Computed values

Experiment gives Na3PuO4 (Fmmm) a = 13.302, b = 9.634, c = 6.651 Å (295 K, powder X-ray diffraction, on the paper's own axes). Within DFT-PBEsol, Na3PuO4 (space group No. 69) is found to have a lattice constant a of 6.598 Å, a lattice constant b of 9.598 Å and a lattice constant c of 13.16 Å.

Within vdW-DF-cx, PdGeSe3 (space group No. 12) is found to have a computed band gap of 0.46 eV.

The point defect P_{Te} (site 2 of 3) in a sheet of Hf2TaS3Te3 (1 in 9) was studied in DFT-PBEsol, where its work function equals 4.75 eV.

CoIrRu16 (space group No. 12) was studied in rSCAN, where its density of states within about 0.4 eV of the Fermi level equals 1.057 states/eV per atom.

Within DFT (r2SCAN), Na2ScSbSe2S2 (space group No. 10) is found to have an elastic Debye temperature of 325.1 K.

AuAl (space group No. 129) was studied in DFT-PBEsol, where its volume equals 16.5 Å³ per atom.

In the lab, AgInS2 (I-42d) shows a band gap of 1.87 eV (chalcopyrite, direct). chalcopyrite AgInS2 (space group No. 122) was studied in hybrid DFT (HSE06), where its computed widest gap near the Fermi level equals 1.517 eV and its computed gap between filled and empty levels equals 1.517 eV.

Within DFT-PBEsol, AuAgCu2 (space group Pmmm) is found to have a lowest optical phonon at the zone centre (negative if imaginary) of 77.06 cm⁻¹.

Au7AgIn6Sn2 (space group No. 25) was studied in HISS, where its density of states within about 0.4 eV of the Fermi level equals 0.279 states/eV per atom.

Within DFT-PBEsol, the (100) surface of CaBe2N2 (space group I4/mcm) (5.5 Å film) is found to have an electron affinity of 3.01 eV.

ordered CuSbSe0.75S0.25Te (space group No. 6) was studied in HSEsol, where its computed band gap equals 0.78 eV.

Within DFT (r2SCAN), a (110) slab of Ti3AuAl2 (space group No. 123) (4.0 Å film) is found to have a surface energy of 1.79 J/m².

The (010) surface of Sr2AuCu (space group P21/m) (8.9 Å film) was studied in hybrid DFT (HSE06), where its density of states within about 0.2 eV of the Fermi level equals 0.391 states/eV per atom.

A (101) slab of RhSn2 (space group No. 140) (10.6 Å film) was studied in DFT (r2SCAN), where its surface energy equals 0.85 J/m².

Sc5S7 (space group C2/m) was studied in r2SCAN+D3(BJ), where its density of states within about 0.4 eV of the Fermi level equals 0.234 states/eV per atom.

Li6TaNb4VCo6Al6 (space group No. 1) was studied in r2SCAN+rVV10, where its volume equals 13.1 Å³ per atom.

Nb substituting for In in L12 Pt3In (space group Pm-3m) (1 in 8) was studied in AM05, where its density of states within about 0.4 eV of the Fermi level equals 0.617 states/eV per atom.

The neutral point defect Vac_{Ge} in ordered Sn0.25Ge0.5Si0.25O2 (space group No. 10) (48-atom cell) was studied in DFT-PBEsol (remark: doubtful: the moment doesn't fit the electron count, so bands are partly filled on this k-mesh), where its net spin moment of the cell equals 3.782 μB and its largest spin moment on one atom equals 0.448 μB.

A sheet of FeNiTe (space group P-3m1) (1 layer) was studied in rVV10, where its density of states within about 0.2 eV of the Fermi level equals 0.714 states/eV per atom, its spin polarisation near the Fermi level equals -8.89 % and its orbital moment of the most magnetic element equals 0.050 μB.

Within PET-OMAD-S (machine-learned potential), the (100) surface of SrRh2Sn2 (space group I4/mmm) (8.8 Å film) is found to have a surface energy of 1.10 J/m².

A (100) slab of Al3AsSb2 (space group No. 119) (6.4 Å film) was studied in TASK, where its ionization potential equals 5.16 eV.

A (100) slab of Au2Ag (space group No. 63) (4.1 Å film) was studied in DFT (r2SCAN), where its surface energy equals 1.08 J/m².

Within DFT (r2SCAN), the (100) surface of VRuNiGa (space group I-4m2) (3.8 Å film) is found to have a work function of 4.70 eV.

Within MS1, a (010) thin film of TiCoNi2Al2 (about 12 Å thick (on the ordered crystal's own axes), with Ge for the outermost Al) is found to have a work function of 4.73 eV.